Simulation summary

Calculations on C3H9Br2ISe in C2/c with r²SCAN yield a V/N of 16 Å³/atom. Calculations on the barium strontium nickel oxide Ba3SrNi4O8 in Imm2 (uniaxially strained by +1% along [001]) with GGA-PBEsol yield a V/N of 15 Å³/atom. Calculations on Ni3IrPt4 intermetallic in I4/mmm with SevenNet-l3i5 (machine-learned potential) yield a V/N of 14 Å³/atom. Calculations on the zirconium phosphide Zr3P4 in I-43d with GGA-PBEsol yield a V/N of 17 Å³/atom. With PET-OMat-S (machine-learned potential), we obtain for TaAl intermetallic in P4/mmm a V/N of 17 Å³/atom. With GGA-PBEsol, we obtain for TaMn2Ga intermetallic in P4/mmm (+1.2% (001) biaxial strain) a V/N of 13 Å³/atom. With MACE-MPA-0 (machine-learned potential), we obtain for alpha-Ga2O3 in R-3c (+1.2% biaxial strain in the (10-10) plane) a V/N of 10 Å³/atom. In the lab, unstrained Ga2O3 (C2/m) shows a volume of 10.44 Å³/atom (273 K, diffraction). With GFN1-xTB (tight binding), we obtain for the indium bismuth selenide InBi4Se7 in P-3m1 (+1% (0001) biaxial strain) a V/N of 26 Å³/atom. With r2SCAN+D3(BJ), we obtain for C4H16Cl6N2Pt in Immm (under 4 GPa pressure) a V/N of 11 Å³/atom. With PET-OMat-S (machine-learned potential), we obtain for Mg4SSe2Te in Ama2 a V/N of 28 Å³/atom. With SevenNet-l3i5 (machine-learned potential), we obtain for ZnCuS2O8 in C2/m (+1.5% (001) biaxial strain) a V/N of 12 Å³/atom. With GGA-PBEsol, we obtain for CoPt2Pd intermetallic in P4/mmm a V/N of 14 Å³/atom. With r2SCAN+D4, we obtain for C20H20F6O4PS12 in P-1 (+0.75% uniaxial strain along [010]) a V/N of 12 Å³/atom. Measurements on unstrained C20H20F6O4PS12 (P-1) find a volume of 12.20 Å³/atom (293 K, diffraction). With HSE, we obtain for Na2Sb2SeS3 in Pm a V/N of 24 Å³/atom. Calculations on InGa3PBi3 in Pmm2 with PET-OMAD-S (machine-learned potential) yield a V/N of 30 Å³/atom. Calculations on Pd7Sn3 intermetallic in C2/m with HSE03 yield a V/N of 17 Å³/atom. With MACE-MPA-0 (machine-learned potential), we obtain for the sodium bismuth tin oxide NaBiSn2O6 in C2/m a V/N of 17 Å³/atom. With r²SCAN, we obtain for TaNbPt in Fmmm a V/N of 18 Å³/atom. With HSE06+D3, we obtain for PdN2F14 in I4/m a V/N of 13 Å³/atom. Calculations on Pt7Ni intermetallic in Fm-3m (uniaxially strained by -3% along [111]) with r²SCAN (remark: doubtful) yield a V/N of 15 Å³/atom. Calculations on Fe3Ga intermetallic in Immm with r²SCAN yield a V/N of 12 Å³/atom. Measurements on Fe3Ga (Pm-3m) find a volume of 12.45 Å³/atom (diffraction). Calculations on Bi2AsTe in R-3m with DFT-LDA yield a V/N of 29 Å³/atom. With GGA-PBEsol, we obtain for the lanthanum scandium aluminum oxide LaScAl2O6 in P4/mmm (under 9 GPa pressure) a V/N of 10 Å³/atom. With PET-MAD-S 1.6 (machine-learned potential), we obtain for the magnesium cadmium selenide MgCd3Se4 in C2/m a V/N of 22 Å³/atom. With r²SCAN, we obtain for Ca2SnO4 in I4/mmm a V/N of 14 Å³/atom. In experiments on Ca2SnO4 (Pbam), the volume is 13.02 Å³/atom (diffraction). With r²SCAN, we obtain for the indium scandium nitride In2Sc3N5 in R3m a V/N of 15 Å³/atom. With CHGNet 0.3.0+D3(BJ) (machine-learned potential), we obtain for ZnMgSSe in R3m (+1% (10-10) biaxial strain) a V/N of 23 Å³/atom. With PET-OMAD-S (machine-learned potential), we obtain for Ta2WMoN4 in P3m1 (at 2 GPa) a V/N of 10 Å³/atom. Calculations on the titanium zirconium sulfide Ti4ZrS10 in P-3m1 with r2SCAN+D3(BJ) yield a V/N of 20 Å³/atom. Calculations on LiF2H in R-3m (+4.5% biaxial strain in the (11-20) plane) with PET-OMAD-S (machine-learned potential) yield a V/N of 9 Å³/atom. Calculations on the beryllium copper scandium telluride Be2CuScTe4 in Ama2 with r²SCAN yield a V/N of 27 Å³/atom. Calculations on tin ditelluride in P63mc with rev-vdW-DF2 yield a V/N of 31 Å³/atom.